DFT results

tetragonal TiCuZn (P4mm, #99), at the lattice parameters of TiRhZn / HSE / theoretical bandgap: 0.0 eV
rhombohedral MgZn₄SeTe₄ (R3m, #160), pressurized to 2 GPa / HSE / theoretical bandgap: 1.8 eV
InGaN2 (R-3m), +0.8% biaxial strain in the (10-10) plane / GGA-PBEsol / theoretical bandgap: 0.5 eV [measured: In0.5Ga0.5N (alloy, wurtzite, P63mc): band gap 1.75 eV (film, 295 K, optical absorption)]
Sc2MoN4 (Fddd) / r²SCAN / theoretical bandgap: 0.8 eV
orthorhombic Y₂PtAg (Amm2, #38) / HSE / theoretical bandgap: 0.0 eV
orthorhombic Nb₃Ag₂ (Fmmm, #69) / HISS / theoretical bandgap: 0.0 eV
tetragonal LiIn₂SbTe₂ (I4̄m2, #119), +1.5% (110) biaxial strain, out-of-plane dimension fixed / PBEsol+D3(BJ) / theoretical bandgap: 0.4 eV
orthorhombic MgAl₂O₄ (Cmcm, #63), under uniaxial strain of +1% in the [001] direction, other dimensions fixed / evGW0@r2SCAN / theoretical bandgap: 8.5 eV
cubic HfAuCuIn (F4̄3m, #216), at the lattice parameters of HfPdCuIn / HSE / theoretical bandgap: 0.0 eV
tetragonal ordered AgCl₀.₇₅Br₀.₂₅ (I4̄2m, #121), under uniaxial strain of +1.5% in the [001] direction, other dimensions fixed / HISS / theoretical bandgap: 3.3 eV
hexagonal BaHSI (P6₃mc, #186) / r2SCAN+D3(BJ)-ATM / theoretical bandgap: 4.2 eV
BaGa (R-3m) / GGA-PBEsol / theoretical bandgap: 0.0 eV
monoclinic In₃GaSeS₃ (Pm, #6), -1% (001) biaxial strain / LAK / theoretical bandgap: 2.4 eV
monoclinic RuCuAl₂ (Cm, #8) / optB86b-vdW / theoretical bandgap: 0.0 eV
orthorhombic MoSnPb (Ima2, #46) / r²SCAN / theoretical bandgap: 0.0 eV
monoclinic N₂S₃O (Cc, #9) / HISS+SOC / theoretical bandgap: 3.3 eV